BSi$_2$P (I-42d)
functional: vdW-DF3-opt1
remark: without LO-TO splitting
ω$_{max}$(Γ): 755 cm^-1

LiYI4 (C2/m)
functional: r2SCAN+D3(BJ)
remark: doubtful
harmonic mean of the directional hole effective masses: 1.029 m_0

FeBi$_2$ (Pnnm)
functional: PBEsol+SOC
density of states N(E) averaged over approximately E$_F$ ± 0.2 eV: 0.996 states/eV per atom
largest on-site spin moment: 1.977 μ_B
largest magnitude of the atomic orbital moment μ$_L$: 0.182 μ_B

Ru$_3$Al$_5$ (P-6m2)
functional: rSCAN
average volume per atom: 14 A^3/atom

PtMn (P4/mmm), -0.8% uniaxial strain along [001]
functional: r²SCAN
strain energy: 0.421 meV/atom
uniaxial stress (tension positive): -0.955 GPa

NbPd4 (I4/m)
functional: HSE06
density of states N(E) averaged over approximately E$_F$ ± 0.2 eV: 0.523 states/eV per atom
shear modulus (VRH average): 68.65 GPa
modulus of elasticity (Hill average): 185.0 GPa
elastic constant C$_{11}$: 271.9 GPa
elastic constant C$_{12}$: 143.7 GPa
elastic constant C$_{13}$: 182.1 GPa

RuPSe (P21/c)
functional: r²SCAN
formation energy: -0.5 eV/atom

Li$_2$CdSnTe$_3$Se (Cm)
functional: WC
calculated smallest valence-to-conduction band gap at the same k-point: 0.686 eV

ZnInAlTe$_4$ (I-4)
functional: HISS+SOC
elastic constant C$_{13}$: 25.30 GPa
elastic constant C$_{33}$: 50.05 GPa
elastic constant C$_{44}$: 27.67 GPa
polycrystalline Poisson's ratio ν (Hill average): 0.245
longitudinal wave speed c$_L$ in a polycrystal: 3.335 km s⁻¹
speed of sound (shear waves, polycrystal): 1.937 km s⁻¹

antiperovskite Co$_4$N, +1.5% biaxial strain in the (111) plane
functional: r²SCAN
unit-cell parameter a: 3.722 Å
volumetric mass density: 8.046 g/cm^3
avg. NN distance r$_{NN}$: 2.010 Å
shortest Co–X distance (X in the first shell): 1.861 Å
longest Co–neighbour distance in the first coordination sphere: 2.659 Å
strain perpendicular to the (111) plane: -1.571 %
expt.: unstrained Co4N (Pm-3m): a = 3.738 Å

Co$_4$Al$_3$Ge (P4/mmm), -2% biaxial strain in the (001) plane
functional: r²SCAN
average volume per atom: 11 A^3/atom

ordered Rb₀.₅K₁.₅ZnAsH (Pm), under uniaxial strain of -2.4% in the [001] direction
functional: r²SCAN
average volume per atom: 26 A^3/atom

InBrCl$_2$ (P1)
functional: LDA
lowest zone-center optical phonon frequency (negative if imaginary): 60.04 cm^-1

LuInSb2O8 (Cm)
functional: HSE06
calculated smallest valence-to-conduction band gap at the same k-point: 3.643 eV

AgMgCuS2 (Pccm), at 1.5 GPa
functional: GGA-PBEsol
remark: without LO-TO splitting
ω$_{max}$(Γ): 387 cm^-1

AuIn$_4$AlTe$_8$ (P-42m)
functional: GGA-PBEsol
remark: without LO-TO splitting
ω$_{max}$(Γ): 306 cm^-1